Formula, Symmetry, System, lab value, Functional, Remark, top zone-centre optical mode [1/cm]
Ba4SrZr5O15, Cmmm, -, -, MACE-MPA-0 (machine-learned potential), without LO-TO splitting, 753
HgCd2S2Se, P3m1, -, -, Stillinger-Weber (force field), without LO-TO splitting, 359
InGa4AlN6, Cm, -, -, MACE-MPA-0 (machine-learned potential), without LO-TO splitting, 689
AlN, F-43m, +1.5% uniaxial strain along [111], "AlN (F-43m): highest zone-centre phonon 646 cm⁻¹ (film, infrared spectroscopic ellipsometry)", DFT-PBE, without LO-TO splitting, 637
MgCdZn2O4, P3m1, -, -, SevenNet-l3i5 (machine-learned potential), without LO-TO splitting, 560
wolframite-type ScTaO4, P2/c, -1.5% biaxial strain in the (001) plane, -, PET-MAD-S 1.6+D3(BJ) (machine-learned potential), without LO-TO splitting, 829
Li8GeO6, R-3, -, -, rigid-ion Morse (force field), without LO-TO splitting, 795
Ge3Si, P3m1, -, -, GFN1-xTB (tight binding), without LO-TO splitting, 324